Computed values

crystal & symmetry & functional & volume [Å³ per atom] & expt. \\
\hline
D88 V$_5$Si$_3$ & - & r²SCAN & 13.1 & V5Si3 (I4/mcm): volume 13.21 Å³/atom (diffraction) \\
RbGeB$_3$O$_7$ & Pna2$_1$, orthorhombic & r²SCAN & 12.9 & volume 12.83 Å³/atom (293 K, diffraction) \\
palladium platinum telluride (Pd$_8$Pt$_2$Te) & C2/m, monoclinic & r²SCAN & 15.5 & - \\
sodium lead indium iodide (NaPbIn$_2$I$_6$) & R3, rhombohedral & r2SCAN+rVV10 & 40.5 & - \\
TlBeInF4 & P21/m & r²SCAN & 16.7 & - \\
intermetallic Ca$_7$Au$_3$ & Pbca, orthorhombic & r²SCAN & 31.2 & volume 31.17 Å³/atom (diffraction) \\
tantalum niobium boride (TaNb$_2$B$_4$) & Immm, orthorhombic & r²SCAN & 10.4 & - \\
erbium chloride (ErCl$_3$) & C2/m, monoclinic & r2SCAN+rVV10 & 29.0 & - \\
intermetallic PdPtAu$_2$ & R3m, rhombohedral & r²SCAN & 16.3 & - \\
intermetallic Zr$_6$FeZn$_5$ & Immm, orthorhombic & r²SCAN & 18.1 & - \\
chromium uranium vanadium oxide (Cr$_2$UVO$_8$) & Cmmm, orthorhombic & r2SCAN+U & 10.9 & - \\
magnesium nickel germanide (Mg$_2$Ni$_2$Ge$_3$) & C2/m, monoclinic & r²SCAN & 15.4 & - \\